* cubic Ta$_2$Si in #225: rev-vdW-DF2 density of states within about 0.2 eV of the Fermi energy 0.641 states/eV per atom, ⟨v$_F$⟩ 5.647 10⁵ m/s, polycrystalline shear modulus in the Voigt-Reuss-Hill approximation 28.60 GPa, Hill-averaged Young's modulus 81.29 GPa, C$_{11}$ 210.1 GPa, C$_{12}$ 146.5 GPa
* rutile IrO$_2$, +1.5% biaxial strain in the (001) plane: vdW-DF-C09 density of states within about 0.2 eV of the Fermi energy 0.494 states/eV per atom, E(ε) − E(0) 7.106 meV per atom, mean biaxial stress (tension positive) 6.699 GPa
* In2CoNiBi2 in R3m: DFT (PBEsol) density of states within about 0.2 eV of the Fermi energy 0.703 states/eV per atom
* rhombohedral GeSiCSn in #160, -1.2% biaxial strain in the (10-10) plane: DFT (PBE) density of states within about 0.2 eV of the Fermi energy 0.222 states/eV per atom, E(ε) − E(0) 2.659 meV per atom, mean biaxial stress (tension positive) -1.912 GPa
* monoclinic TaPtS$_4$ in #10: DFT (LDA) density of states within about 0.2 eV of the Fermi energy 0.556 states/eV per atom
* orthorhombic TiTaSi$_4$ in #22: vdW-DF-C09 density of states within about 0.2 eV of the Fermi energy 0.262 states/eV per atom
* orthorhombic NiSBr in #59: DFT (PBE) density of states within about 0.2 eV of the Fermi energy 0.559 states/eV per atom
* B27 FeB, -0.75% biaxial strain in the (001) plane: DFT (PBEsol) density of states within about 0.2 eV of the Fermi energy 0.799 states/eV per atom, electron spin polarization in an energy window around E$_F$ -72.74 %, maximum local spin moment 1.234 μB [expt.: unstrained FeB (Pnma): ordered moment = 1.1 μB (for Fe, 4 K, magnetisation)]
* tetragonal Cu$_2$ZnSnO$_4$ in #99, at 6 GPa: DFT (LDA) (remark: doubtful: the cell's symmetry or starting geometry may have kept it from a lower structure) density of states within about 0.2 eV of the Fermi energy 0.344 states/eV per atom
* monoclinic NbMoAs$_4$ in #8: DFT (r2SCAN) density of states within about 0.2 eV of the Fermi energy 0.463 states/eV per atom
* trigonal TaWCN in #156: DFT (PBEsol) density of states within about 0.2 eV of the Fermi energy 0.089 states/eV per atom, polycrystalline shear modulus in the Voigt-Reuss-Hill approximation 263.8 GPa, Hill-averaged Young's modulus 642.0 GPa, C$_{11}$ 687.0 GPa, C$_{12}$ 236.1 GPa, C$_{13}$ 167.8 GPa
* hexagonal TaN in #194: DFT (PBE) density of states within about 0.2 eV of the Fermi energy 0.260 states/eV per atom, ⟨v$_F$⟩ 4.779 10⁵ m/s